Simulation summary

When Sr4As2ClBr (space group P2/m) (+2% biaxial strain in the (100) plane, other dimensions held) is calculated with r2SCAN meta-GGA, the strain energy is 6.487 meV/atom and the mean biaxial stress (tension positive) is 1.546 GPa.

When SrRh4P3 (space group P4/mmm) is calculated with HSE06 hybrid DFT, the density of electronic states g(E) within roughly 0.2 eV on either side of the Fermi level is 0.254 states/eV per atom.

We ran r2SCAN meta-GGA on Ag2HgSnS2TeSe (space group P1) and found that its formation energy per atom is -0.3 eV/atom.

When CaCu4As2 (space group R-3m) ([0001]–[1-100] shear strain: +2.25%) is calculated with r2SCAN meta-GGA, the lowest ω_opt(Γ) (< 0 if imaginary) is 65.21 1/cm.

We ran r2SCAN meta-GGA on Mg2Cd3S4Se (space group Imm2) (-0.75% biaxial strain in the (001) plane) and found that its a is 4.107 Å, its unit-cell parameter b is 4.114 Å, its c lattice constant is 29.39 Å, its theoretical density is 3.966 g/cm3, its average distance from each atom to its closest neighbor is 2.501 Å and its shortest center-to-vertex distance in the Se coordination polyhedron is 2.552 Å.

We ran HSE06 hybrid DFT on InAl3P3Sb (space group Pmm2) (+3% biaxial strain in the (001) plane, other dimensions held) and found that its average distance from each atom to its closest neighbor is 2.500 Å, its shortest center-to-vertex distance in the Sb coordination polyhedron is 2.654 Å and its maximum first-shell Sb–neighbour separation r_max is 2.654 Å.

We ran r2SCAN-L on zirconium monotelluride (ZrTe) (space group P4/nmm) (remark: doubtful: it relaxed to a cell whose proportions differ from the given one's by over 8%) and found that its calculated energy band gap is 0.0 eV.

We ran DFT-LDA on Ba2AgO3 (space group Immm) and found that its density of electronic states g(E) within roughly 0.2 eV on either side of the Fermi level is 0.105 states/eV per atom.

We ran DFT (PBEsol) on magnesium boronitride (Mg3BN3) (space group P4/mmm) (-1% biaxial strain parallel to (001)) and found that its strain energy is 1.985 meV/atom and its mean biaxial stress (tension positive) is -2.946 GPa.

When GeO2 (phase not stated) is measured, the formation enthalpy is -2.004 eV/atom (298 K). When germanium(IV) oxide (GeO2) (space group I41/amd) is calculated with DFT-LDA (remark: doubtful: it includes the strain energy of another functional's geometry), the formation energy per atom is -2.0 eV/atom.

When Sr3CaN4H2 (space group P1) is calculated with BEEF-vdW, the mean atomic volume is 18 Å³/atom.

We ran HSE06 hybrid DFT on BeHF (space group I212121) ((100) in-plane biaxial strain of -3%, no out-of-plane cell relaxation) and found that its calculated Eg^dir is 8.156 eV.

We ran r2SCAN meta-GGA on La2OTe2 (space group Ibam) and found that its formation energy per atom is -2.6 eV/atom.

We ran r2SCAN+SOC on Au3Cu2Sn (space group R32) and found that its mean atomic volume is 18 Å³/atom.

When silver zinc phosphate (AgZnPO4) (space group I-4) is calculated with SevenNet-0 (machine-learned potential), the single-crystal elastic constant C44 is 20.62 GPa, the ν_VRH is 0.382, the longitudinal acoustic velocity (polycrystalline average) is 4.630 km s⁻¹, the isotropic aggregate VS is 2.023 km s⁻¹ and the ΘD (elastic) is 276.9 K.

We ran DFT (PBEsol) on Y2Ga (space group I4/mmm) and found that its mean atomic volume is 25 Å³/atom.

When LiTiRuSb (space group F-43m) is calculated with optPBE-vdW, the bulk modulus B is 135 GPa.

We ran MN12-SX on InGa6P5As2 (space group R3m) and found that its calculated Eg^dir is 1.112 eV.

We ran r2SCAN meta-GGA on CsRbSrTe2O8 (space group R3m) (remark: without LO-TO splitting) and found that its highest-frequency Γ mode without LO–TO splitting is 848 1/cm.

When ZrTi3C4 (space group Cmmm) is calculated with DFT (PBEsol), the density of electronic states g(E) within roughly 0.2 eV on either side of the Fermi level is 0.154 states/eV per atom.

As measured, CdO (Fm-3m) has a volume of 12.94 Å³/atom (diffraction). We ran DFT (PBEsol) on zinc-blende cadmium monoxide and found that its mean atomic volume is 16 Å³/atom.

When MgBeZn2Te4 (space group R3m) is calculated with HSE06 hybrid DFT, the calculated Eg^dir is 2.593 eV.

We ran HSE06 hybrid DFT on Pd3Cu (space group Pmmm) (remark: without LO-TO splitting) and found that its highest-frequency Γ mode without LO–TO splitting is 217 1/cm.

We ran r2SCAN meta-GGA on CuBiZrS4 (space group Imma) and found that its a is 7.525 Å, its unit-cell parameter b is 7.606 Å, its c lattice constant is 10.92 Å, its theoretical density is 5.230 g/cm3, its average distance from each atom to its closest neighbor is 2.437 Å and its shortest center-to-vertex distance in the Zr coordination polyhedron is 2.564 Å.